Simulation summary

## cubic sodium tetrathioantimonate(001) slab, 17.8 Å thick
HSE06@PBE results
ionization energy: 6.9 eV

## ordered SnS₁.₅Se₀.₅ (#6), free-standing 2D crystal, 2-layer slab
SCAN results
remark: doubtful
ionization energy: 6.7 eV

## BiSbI₆ (#146), free-standing 2D crystal, 1 monolayer
PBE+D3 results
ionization energy: 6.2 eV

## MgPbCSe (R3m), (11-20) surface, 5.9 Å film
vdW-DF-C09 results
remark: doubtful: the cells may differ in a second way, such as a distortion that only some of them made, so their differences needn't come from the stated change
ionization energy: 4.2 eV

## orthorhombic zinc silicon nitride(010) slab (#33), 9.5 Å thick
PBE results
ionization energy: 6.1 eV

## tetragonal barium dioxide(001) slab, 6.8 Å thick
optB86b-vdW results
ionization energy: 4.6 eV

## Li₃Al₂GaO₆(010) slab (#12), 8.5 Å thick
vdW-DF-C09 results
ionization energy: 6.1 eV

## zinc-blende ZnS (F-43m), (110) surface, 7.7 Å film
PBE results
ionization energy: 6.1 eV
measured: ionisation energy 7.5 eV ((110) face, photoemission)

## BiSbSeSTe, sheet
WC results
ionization energy: 5.9 eV

## ordered Sb₂S₁.₅Te₁.₅, free-standing 2D crystal
PBEsol results
remark: doubtful
ionization energy: 5.8 eV

## HfO2 (P42/nmc), (100) surface, 10.8 Å film
rev-vdW-DF2 results
ionization energy: 6.1 eV

## yttrium orthoniobate (YNbO₄) (#13), (001) facet, 5.3 Å thick
PBEsol results
ionization energy: 7.3 eV

## Ga2AlAsSb2 (Imm2), (100) surface, 8.6 Å film
r2SCAN results
ionization energy: 4.9 eV

## TiPt2TeSSe4, sheet
HSE06 results
ionization energy: 5.2 eV

## orthorhombic germanium monoselenide, free-standing 2D crystal, 4-layer slab
LDA results
ionization energy: 4.8 eV
measured: GeSe (orthorhombic layered, Pnma): ionisation energy 5.48 eV (XPS)

## corundum (aluminium oxide), (101̄1) facet, 4.0 Å thick
r2SCAN+D3(BJ) results
ionization energy: 7.3 eV

## zinc-blende cadmium(II) oxide(110) slab, 10.8 Å thick
rSCAN results
ionization energy: 5.9 eV

## B1 caesium chloride(001) slab, 10.3 Å thick
PBEsol+D3(BJ) results
ionization energy: 5.8 eV
measured: CsCl (Pm-3m): ionisation energy 7.71 eV (photoelectric threshold)

## cesium hexabromoselenate(IV) (Cs₂SeBr₆) (#225), (111) facet, 6.2 Å thick
PBEsol results
ionization energy: 6.2 eV

## Cd₃ZnS₂Se₂(112̄0) slab (#160), 4.1 Å thick
PBE+D3 results
ionization energy: 5.9 eV

## r-boron nitride, free-standing 2D crystal, 4-layer slab
HSE06@PBE results
remark: doubtful
ionization energy: 6.3 eV

## Na₃AlGeSe(010) slab (#46), 20.6 Å thick
PBEsol results
ionization energy: 2.6 eV

## orthorhombic sodium fluoborate(001) slab, 13.7 Å thick
HSE06@PBE results
ionization energy: 11.1 eV

## ordered Si₀.₅Ge₀.₂₅Sn₀.₂₅(112̄0) slab (#160), 4.1 Å film with H-terminated surfaces
r2SCAN results
ionization energy: 5.1 eV